First-principles data

r²SCAN+U gives VClF2 (space group Cc) a cell volume per atom of 16 Å3/atom.

r²SCAN+rVV10 gives tetragonal RbTlTe$_2$ (space group I$\bar{4}$) a cell volume per atom of 36 Å3/atom.

GGA-PBE gives tetragonal SrV$_2$P$_2$ (space group I4/mmm) a cell volume per atom of 18 Å3/atom.

r²SCAN+rVV10 gives NH4F (space group P-43m) a cell volume per atom of 6 Å3/atom. Experiment gives NH4F (P63mc) a volume of 10.17 Å³/atom (diffraction).

HSEsol gives tetragonal SrMg$_2$As$_2$ (space group I4/mmm) a cell volume per atom of 24 Å3/atom.

r²SCAN predicts that orthorhombic Li$_{11}$Sr$_2$N$_5$ (space group Cmmm) has a cell volume per atom of 13 Å3/atom.

r²SCAN+rVV10 predicts that Ba3Cu6O8Br2 (space group P4/mmm) has a cell volume per atom of 18 Å3/atom.

r²SCAN+rVV10 gives RbScTiO4 (space group P-1) a cell volume per atom of 15 Å3/atom.

GGA-PBE gives lautite (CuAsS) (space group Pnma) a cell volume per atom of 20 Å3/atom. As measured, it has a volume of 19.37 Å³/atom (diffraction).

r²SCAN gives cubic BaI$_2$ (space group Fd$\bar{3}$m) a cell volume per atom of 62 Å3/atom. Experimentally, BaI2 (Pnma) has a volume of 42.18 Å³/atom (diffraction).

GGA-PBE predicts that monoclinic Sm$_2$O$_3$ has a cell volume per atom of 15 Å3/atom. In experiments on Sm2O3 (C2/m), the volume is 14.97 Å³/atom (diffraction).

GGA-PBE gives rhombohedral KTbSe$_2$ (space group R$\bar{3}$m) a cell volume per atom of 30 Å3/atom.

r²SCAN0 predicts that hexagonal BaCl$_2$ (space group P$\bar{6}$2m) has a cell volume per atom of 29 Å3/atom. When BaCl2 (Fm-3m) is measured, the volume is 32.95 Å³/atom (diffraction).

GGA-PBE predicts that cubic GaHf$_4$Se$_4$S$_4$ (space group F$\bar{4}$3m) has a cell volume per atom of 24 Å3/atom.

r²SCAN gives tetragonal Fe$_3$Co$_5$B$_2$ (space group P4/mbm) a cell volume per atom of 10 Å3/atom.

r²SCAN+rVV10 predicts that triclinic HfSn$_2$OF$_6$ (space group P$\bar{1}$) has a cell volume per atom of 17 Å3/atom.

r²SCAN+U predicts that monoclinic Ca$_2$MnRuO$_6$ (space group P2$_1$/c) has a cell volume per atom of 11 Å3/atom.

r²SCAN+rVV10 gives tetragonal Ag$_2$ZnHfTe$_4$ (space group P$\bar{4}$2m) a cell volume per atom of 31 Å3/atom.

r²SCAN gives hexagonal Ti$_3$Rh$_2$In$_3$ (space group P$\bar{6}$2m) a cell volume per atom of 18 Å3/atom.

r²SCANh gives CaLu2HfO6 (space group Pc) a cell volume per atom of 13 Å3/atom.

GGA-PBE gives tetragonal Rb$_8$EuTe$_5$ (space group I$\bar{4}$) a cell volume per atom of 53 Å3/atom.

r²SCAN+U+rVV10 gives trigonal MnTcBr$_6$ (space group P$\bar{3}$1m) a cell volume per atom of 29 Å3/atom.

r²SCAN gives rhombohedral LiMn$_2$Rh$_5$Sb$_2$ (space group R3m) a cell volume per atom of 15 Å3/atom.

r²SCAN+rVV10 predicts that Ra(PF6)2 (space group C2) has a cell volume per atom of 14 Å3/atom.

optB86b-vdW predicts that trigonal Ca$_3$InGeI$_5$ (space group P3m1) has a cell volume per atom of 37 Å3/atom.

r²SCAN+rVV10 predicts that triclinic Nd$_3$C$_{18}$Se$_2$F$_5$ (space group P1) has a cell volume per atom of 13 Å3/atom.

r²SCAN gives tetragonal CaThN$_2$ (space group I4$_1$/amd) a cell volume per atom of 17 Å3/atom.

PBE+U predicts that FeCrSiO5 (space group C2/c) has a cell volume per atom of 11 Å3/atom.

r²SCAN gives orthorhombic TiGeO$_4$ (space group Cmmm) a cell volume per atom of 10 Å3/atom.

r²SCAN+D3 gives hexagonal LaAl$_3$C$_3$ (space group P6$_3$/mmc) a cell volume per atom of 13 Å3/atom.

r²SCAN predicts that triclinic Sr$_2$FeOsO$_6$ (space group P$\bar{1}$) has a cell volume per atom of 13 Å3/atom.

r²SCAN+rVV10 gives cubic Cs$_2$NaSbF$_6$ (space group Fm$\bar{3}$m) a cell volume per atom of 18 Å3/atom.